Simulation summary

| Compound | Symmetry | Case | experiment | Method | Formation energy [eV per atom] |
|---|---|---|---|---|---|
| Ag2HgSiSe4 | I-42m | - | - | PBEsol | -0.23 |
| Ba8Sr7Bi8In8IrO48 | P1 | - | - | PBEsol | -1.90 |
| Hf3GeN | Pm | no spin | - | r2SCAN | -1.16 |
| CsTe4Se2 | P1 | - | - | r²SCAN+rVV10 | -0.33 |
| Y2In | P6_3/mmc | - | - | r2SCAN | -0.50 |
| Bi24TiSb7Te48 | Cm | - | - | r²SCAN+rVV10 | -0.20 |
| ErCrF6 | Fm-3m | - | - | r²SCAN+U | -3.76 |
| W5N6 | P63/mcm | - | - | r2SCAN | -0.51 |
| Ca5Au4 | P2_1/c | - | - | r2SCAN | -0.80 |
| ErIrP | Pnma | - | - | PBEsol | -1.22 |
| Ca3HfV12O32 | C2/m | - | - | r²SCAN+U | -2.66 |
| Hg2Mo2O7 | P-1 | - | - | r2SCAN | -1.64 |
| ZrRhCu2 | I4/mmm | - | - | r²SCAN+rVV10 | -0.44 |
| LiPtBi | F-43m | - | - | r2SCAN | -0.47 |
| ZnBe2S3 | Cmc2_1 | - | - | r²SCAN+rVV10 | -1.14 |
| Sr8Pt7ZrTe8O48 | P312 | - | - | r²SCANh | -1.69 |
| Nd63Hf | Fm-3m | - | - | r2SCAN | 0.03 |
| CoSi35C36 | P3m1 | - | - | r2SCAN | -0.24 |
| Pb4Zr3TiO12 (PZT 75/25) | Pm | - | - | r2SCAN | -2.66 |
| Na4NpO5 | I4/m | - | formation enthalpy = -2300 kJ/mol (298.15 K, solution calorimetry) | r²SCAN+U | -2.42 |
| La2N | R-3m | no spin | - | r2SCAN | -0.99 |
| Y8As4S3 | C2/m | - | - | PBEsol | -1.72 |
| diyttrium carbide electride | R-3m | - | - | r²SCAN+D4 | -0.42 |
| Fe4Zn | I4/m | - | - | r2SCAN | 0.02 |